DFT results

## 3R-WSe₂ [R3m, rhombohedral]
B1WC results
calculated smallest valence-to-conduction band gap at the same k-point: 2.455 eV
expt.: WSe2 (P63/mmc): smallest direct gap = 1.69 eV (0 K, reflectance of the A exciton)

## GdRu2 [Fd-3m], on the lattice of GdFe2
PBEsol+U results
calculated energy band gap: 0.00 eV

## Ga₃Al₅P₈ [P3m1, trigonal]
GGA-PBEsol results
volume: 20.3 A^3/atom

## Sn5CdS6 [C2/m]
HSE06 results
density: 5.122 g/cm³
mean nearest-neighbor separation: 2.737 Å
unit cell dimension a: 7.116 Å
b-axis length: 12.13 Å
length of lattice vector c: 7.146 Å
lattice angle β of the conventional cell: 109.3 deg

## LiZrRuSb [F4̄3m, cubic]
DD-r2SCANH results
calculated energy band gap: 1.76 eV

## InGa4As5 [I-4m2]
r2SCAN+D4 results
lowest Γ-point phonon frequency excluding acoustic modes (imaginary reported as negative): 51.36 cm^-1

## MgRh₂CuB [P4/mmm, tetragonal]
GGA-PBEsol results
calculated energy band gap: 0.00 eV

## RbClF₂ [R3̄m, rhombohedral]
r2SCAN+D4 results
enthalpy of formation: -1.83 eV atom⁻¹

## Pd₃PtAl₈ [Pm3̄m, cubic]
GGA-PBEsol results
enthalpy of formation: -0.69 eV atom⁻¹

## ScPtSn [F-43m]
r²SCAN results
elastic modulus C44: 42.09 GPa
VRH Poisson's ratio: 0.336
longitudinal wave velocity of the polycrystalline aggregate: 4.397 km/s
speed of sound (shear waves, polycrystal): 2.186 km/s
Debye temperature ΘD from the average sound velocity: 261.8 K

## RuN₂ [Pnnm, orthorhombic], +4.5% uniaxial deformation along [001], cell otherwise fixed
r²SCAN results
calculated energy band gap: 0.00 eV

## CaPbF6 [R-3]
GW (G0W0@HSE06) results
calculated smallest valence-to-conduction band gap at the same k-point: 8.145 eV